DFT (r2SCAN) predicts that the zinc indium aluminum nitride Zn3InAlN4 [#33] has a volume of 12.2 Å³/atom.
DFT (r2SCAN) predicts that the lithium rhodium hydride Li10Rh2H7 [#164] has a volume of 9.4 Å³/atom.
DFT (r2SCAN) predicts that the hafnium iron antimonide Hf6FeSb2 [#189] has a volume of 20.6 Å³/atom.
HSE06+D3 gives CuSnP [R3m] a volume of 17.9 Å³/atom.
DFT (r2SCAN) predicts that B2CaO6Te [#2] has a volume of 12.6 Å³/atom.
r²SCAN+U gives rutile-type ZrO2 [P42/mnm] a volume of 12.9 Å³/atom. Experiment gives ZrO2 (P21/c) a volume of 11.70 Å³/atom (diffraction).
r²SCAN+U+rVV10 predicts that the gold chromium fluoride AuCrF7 [#2] has a volume of 12.8 Å³/atom.
r²SCAN+rVV10 gives ClRhSe3Si [#12] a volume of 23.7 Å³/atom.
DFT (r2SCAN) gives the lanthanum manganese telluride LaMn6Te8 [#225] a volume of 27.1 Å³/atom.
DFT (r2SCAN) predicts that Ca3RhBi3 [R-3m] has a volume of 30.2 Å³/atom.
r²SCAN+rVV10 gives the Ti-Ni-Bi compound Ti2Ni3Bi3 [#162] a volume of 19.3 Å³/atom.
DFT (r2SCAN) predicts that the molybdenum gallium boride MoGaB [#65] has a volume of 13.2 Å³/atom.
r²SCAN+U predicts that the bismuth zinc iron oxide BiZn23Fe3O30 [#8] has a volume of 11.8 Å³/atom.
DFT (r2SCAN) gives the Zr-Cu compound Zr3Cu5 [#123] a volume of 15.8 Å³/atom.
DFT (r2SCAN) gives the yttrium manganese carbide YMn4C4 [#87] a volume of 10.8 Å³/atom.
DFT (r2SCAN) predicts that the gallium germanide Ga2Ge7 [#164] has a volume of 22.5 Å³/atom.
DFT (r2SCAN) gives the indium tungsten oxide In2W2O5 [#4] a volume of 15.1 Å³/atom.
r²SCAN+U+rVV10 gives the iron chloride FeCl2 [#122] a volume of 25.1 Å³/atom. In the lab, FeCl2 (R-3m) shows a volume of 21.91 Å³/atom (diffraction).
r²SCAN+rVV10 gives the zinc titanium telluride Zn2TiTe4 [#143] (no spin) a volume of 30.8 Å³/atom.
DFT (r2SCAN) gives Ta7Si [P4/mbm] a volume of 17.5 Å³/atom.
DFT (r2SCAN) predicts that ZrTiCr2Ge2 [P21/m] has a volume of 16.2 Å³/atom.
r²SCAN+rVV10 predicts that Bi2CrS6Sb [#11] has a volume of 22.4 Å³/atom.
r²SCAN+rVV10 gives LaO5RuSi [#55] a volume of 11.5 Å³/atom.
DFT (r2SCAN) predicts that the hafnium aluminum silicide HfAl3Si [#47] has a volume of 16.8 Å³/atom.